DFT results

DFT (PBEsol) run on Sc3Al2InN6 (space group Pmm2, orthorhombic) (remark: doubtful) finished: average ε∞ = 8.616, long-wavelength refractive index n∞ averaged over polarisation directions = 2.935
DFT (r2SCAN) run on MgZn4S2O3 (space group Cm) finished: average ε∞ = 4.699, long-wavelength refractive index n∞ averaged over polarisation directions = 2.168
DFT (PBE) run on Y2InGaAl2N6 (space group P1, triclinic) finished: average ε∞ = 6.044, long-wavelength refractive index n∞ averaged over polarisation directions = 2.458
DFT (PBEsol) run on Mg4TeS3 (space group Pm-3m, cubic) finished: average ε∞ = 6.235, long-wavelength refractive index n∞ averaged over polarisation directions = 2.497, Δn (ne − no) = 0.000
DFT (PBE) run on otavite (CdCO3) (space group R-3c) finished: average ε∞ = 3.322, long-wavelength refractive index n∞ averaged over polarisation directions = 1.823, Δn (ne − no) = -0.253 [measured: refractive index = 1.851 (otavite, calcite type, at 589 nm, in the basal plane)]
DFT (r2SCAN) run on zinc-blende ZnS finished: average ε∞ = 5.432 [measured: electronic permittivity = 5.2 (sphalerite)]
DFT (PBE) run on Mg2Zr3O8 (space group P63mc, hexagonal) finished: average ε∞ = 4.059, long-wavelength refractive index n∞ averaged over polarisation directions = 2.015
DFT (PBE) run on Ti2CO6 (space group C222, orthorhombic) finished: average ε∞ = 3.764
DFT (PBEsol) run on SnGeO4 (space group Cmmm, orthorhombic) (remark: doubtful) finished: average ε∞ = 4.641, long-wavelength refractive index n∞ averaged over polarisation directions = 2.154
DFT (PBEsol) run on Hf2TiGeO8 (space group P2, monoclinic) finished: average ε∞ = 4.731, long-wavelength refractive index n∞ averaged over polarisation directions = 2.175
DFT (PBEsol) run on NaMgP (space group Cmc21) (remark: doubtful) finished: average ε∞ = 7.373, long-wavelength refractive index n∞ averaged over polarisation directions = 2.715
DFT (r2SCAN) run on bromargyrite (AgBr) finished: average ε∞ = 5.224, long-wavelength refractive index n∞ averaged over polarisation directions = 2.286, Δn (ne − no) = 0.000 [measured: electronic permittivity = 4.6 (table mostly at 300 K), refractive index = 2.253 (at 589.3 nm)]